Simulation summary

| Crystal | Space group | System | lab value | Theory | Remark | Result |
|---|---|---|---|---|---|---|
| orthorhombic GeS | Pnma | - | volume 20.54 Å³/atom (diffraction) | r2SCAN | - | mean atomic volume 21.9 Å3/atom |
| trigonal Ga₃InTe₄ | P3m1, #156 | - | - | r2SCAN+rVV10 | - | density 5.46 g cm⁻³; energy relative to competing phases 17 meV atom⁻¹; crystal binding energy relative to isolated atoms 3.12 eV/atom |
| tetragonal AsMo₈Si₁₅ | P4mm, #99 | - | - | a learned potential, harmonic, on a structure that the potential relaxed and DFT didn't | - | minimum optical mode frequency at Γ from a machine-learning force field (MLFF, imaginary modes negative) 166 cm^-1; ω_max(Γ) (MLIP, no LO-TO splitting) 447 cm^-1; lowest vibrational wavenumber among modes that double the unit cell (machine-learned force field, negative when imaginary) 107 cm^-1; largest imaginary phonon frequency from a machine-learning potential (given as negative, 0 if none) 0 cm^-1; highest phonon wavenumber calculated with a machine-learning force field 447 cm^-1; mean phonon frequency ⟨ω⟩ (MLIP) 282 cm^-1 |
| cubic Ag₃La₃Sb₄ | I4̄3d, #220 | - | - | HSE06 | - | computed VBM–CBM gap 0.82 eV |
| UReB4 | P-6 | - | - | r2SCAN | 62% if the elements aren't told apart | Wulff area fraction of the main facet family 38 % |
| tetragonal Al₅BeGe₂Ir₈K₂ | I4/mmm, #139 | - | - | r2SCAN | - | total magnetic moment per atom 0.00 μ_B/atom |
| WF6 | Pnma | - | - | a fit to the RPA's screening (on r2SCAN's bands) | - | inverse screening length 1.40 Å⁻¹ |
| monoclinic BeP₂ | C2/c, #15 | - | - | HSE06 | - | computed VBM–CBM gap 1.55 eV |
| cubic BHf₃Pb | Pm3̄m, #221 | - | - | r2SCAN | - | G-modulus 72 GPa; E-modulus 181 GPa |
| CsThSnP3 | Cmcm | - | - | r2SCAN | - | ΔHf -0.79 eV/atom |
| hexagonal NiSb₃Ti₂Zr₃ | P6₃/mcm, #193 | - | - | r2SCAN | - | ΔHf -0.72 eV/atom |
| trigonal AlSe₂Zn | P3̄m1, #164 | - | - | r2SCAN+rVV10 | - | total magnetic moment per atom 0.00 μ_B/atom |
| hexagonal HoIrSb | P6̄2m, #189 | neutral V_Ho defect | - | r2SCAN | 4f moments left out | total magnetic moment change ΔM upon vacancy formation 0.00 Bohr magnetons |
| Ba2SbN3 | Cmc21 | - | - | HSE06 | - | computed min. direct gap 2.27 eV; computed band gap with SOC 2.25 eV |
| orthorhombic Al₂Ca₂Gd₄KNaO₁₆Ti₂ | Cmm2, #35 | - | - | r2SCAN | - | mean atomic volume 12.3 Å3/atom |
| MgVO2 | P2/c | (101) surface | - | r2SCAN | - | surface energy per unit area 1.25 J m-2 |
| rhombohedral Ba₂Cu₂Si₂Y | R3̄m, #166 | - | - | r2SCAN+rVV10 | - | total magnetic moment per atom 0.00 μ_B/atom |
| cubic CoIr₃Lu₄ | Im3̄m, #229 | - | - | r2SCAN | - | ΔHf -0.85 eV/atom |
| orthorhombic Ag₃CaLa | Cmcm, #63 | - | - | r2SCAN | - | mean atomic volume 25.7 Å3/atom |
| triclinic Al₃GaLu₂O₁₂Sc₂ | P1̄, #2 | - | - | HSE06 | without LO-TO splitting | highest Γ-point phonon frequency 722 cm^-1 |
| BaHgSe | P63/mmc | - | - | evGW0 | - | computed VBM–CBM gap 1.36 eV |
| triclinic Hf₇O₁₅Sr | P1̄, #2 | - | - | r2SCAN | - | bulk modulus B 166 GPa |
| monoclinic B₈FNSc₆ | P2₁/m, #11 | - | - | r2SCAN | - | mean atomic volume 10.5 Å3/atom |
| tetragonal AlFeNi₄ | P4/mmm, #123 | - | - | r2SCAN | - | ΔHf -0.30 eV/atom |
| Sb2O3 | Pccn | - | band gap 3.32 eV (powder, UV-Vis diffuse reflectance) | G0W0 with spin-orbit coupling | - | computed VBM–CBM gap 3.50 eV |
| rhombohedral Ge₄Zr₅ | R3, #146 | - | - | r2SCAN | - | total magnetic moment per atom 0.00 μ_B/atom |
| AgAuSc2O4 | P2/c | - | - | r2SCAN+rVV10 | - | G-modulus 43 GPa; E-modulus 117 GPa |
| trigonal ClGaS | P3m1, #156 | - | - | r2SCAN+D4 | - | bulk modulus B 28 GPa |
| cubic ClMoSe | F4̄3m, #216 | Hᵢ defect | - | r2SCAN+rVV10, against HSE06's band edges | - | EC − ED 0.73 eV; acceptor level position above Ev 0.97 eV; deepest defect level measured from the nearest band edge 0.73 eV; E_f(H_i⁺, EF = E_VBM) 1.27 eV |
| monoclinic SbTe | Pm, #6 | - | - | r2SCAN+rVV10 | - | bulk modulus B 36 GPa |
| cubic K₆Mo₂O₉ | Fm3̄m, #225 | - | - | r2SCANh | - | total magnetic moment per atom 0.00 μ_B/atom |
| orthorhombic Ge₆Lu₂Pt | Cmce, #64 | Hᵢ defect | - | r2SCAN | - | H binding energy (one added atom) -0.47 eV; ΔV_rel(H_i) 3.7 Å³; change in total cell magnetisation on addition of one hydrogen atom 0.00 Bohr magnetons |